First-principles data

DFT (LDA) run on CoNiAl (Cm) finished: magnetization M = 0.11 Bohr magnetons per atom
PBEsol+D3(BJ) run on 2H-SiC finished: volume per atom = 10.2 Å³ per atom; vs expt.: volume = 10.34 Å³/atom (diffraction)
revTPSS run on cadmium phosphide (CdP4) (P2_1/c, No. 14) (remark: doubtful: it includes the strain energy of another functional's geometry) finished: E_form = -0.04 eV atom⁻¹
DFT-PBEsol run on intermetallic AgCu2Co (P-6m2, No. 187), in the AgCu2Al lattice finished: magnetization M = 0.42 Bohr magnetons per atom
PET-OMat-S (machine-learned potential) run on GaInAsSb (Pmm2), +1% uniaxial strain along [010] finished: lowest q = 0 optical phonon frequency ν_opt (minus sign if imaginary) = 49.56 cm⁻¹
DFT-PBE run on MgHg5S6 (Cm) finished: ρ = 6.433 g/cm³, mean distance to the closest neighbouring atom = 2.553 angstrom, a = 15.52 angstrom, unit cell dimension b = 4.212 angstrom, unit-cell parameter c = 9.987 angstrom, interaxial angle β in the conventional cell = 105.4 °
LDA (VWN) run on ordered W0.5Mo0.5SeTe (P-6m2, No. 187), biaxial ε∥ = +2.4%, (0001) plane finished: calculated smallest valence-to-conduction band gap at the same k-point = 0.630 eV
PBEsol+D3(BJ)+SOC run on ordered In0.75Ga0.25Se0.5S0.5 (P3m1, No. 156) finished: calculated band gap = 0.47 eV
DFT-r2SCAN run on zinc tin nitride (ZnSnN2) (P2_1/c, No. 14) finished: minimum distance from Sn to any other atom = 2.040 angstrom
DFT-PBE run on gallium aluminum phosphide (GaAl2P3) (Cc, No. 9), +3.6% biaxial strain parallel to (010), zero out-of-plane strain finished: reciprocal of the direction-averaged inverse hole effective mass = 0.278 m_0, energy relative to the unstrained structure = 30.52 meV/atom, average in-plane normal stress (+ tensile, − compressive) = 6.108 GPa
DFT-PBE run on Ni3Au2Cd3 (Pmmm), +1.12% shear strain between [100] and [001] finished: density of electronic states g(E) within roughly 0.2 eV on either side of the Fermi level = 0.418 states/eV per atom, energy relative to the unstrained structure = 0.401 meV/atom, shear stress τ = 0.706 GPa
DFT-PBEsol run on vanadium tantalum chromium carbide (V2TaCrC4) (C2/m, No. 12) finished: ρ = 8.537 g/cm³, mean distance to the closest neighbouring atom = 2.039 angstrom, a = 9.811 angstrom, unit cell dimension b = 2.990 angstrom, unit-cell parameter c = 5.152 angstrom, interaxial angle β in the conventional cell = 99.78 °
DFT (LDA) run on hafnium chloride (HfCl4) (P2/c, No. 13), biaxial ε∥ = -0.75%, (001) plane finished: energy relative to the unstrained structure = 0.289 meV/atom, average in-plane normal stress (+ tensile, − compressive) = -0.272 GPa
DFT-PBE run on In2PSb (P3m1), at 4 GPa finished: density of electronic states g(E) within roughly 0.2 eV on either side of the Fermi level = 0.035 states/eV per atom
WC run on copper gallium oxide (CuGaO2) (P3m1, No. 156) (remark: doubtful: it includes the strain energy of another functional's geometry) finished: E_form = -1.08 eV atom⁻¹
DFT-PBE run on magnesium aluminum zirconium oxide (MgAl2ZrO6) (P4/mmm, No. 123) finished: E_form = -2.61 eV atom⁻¹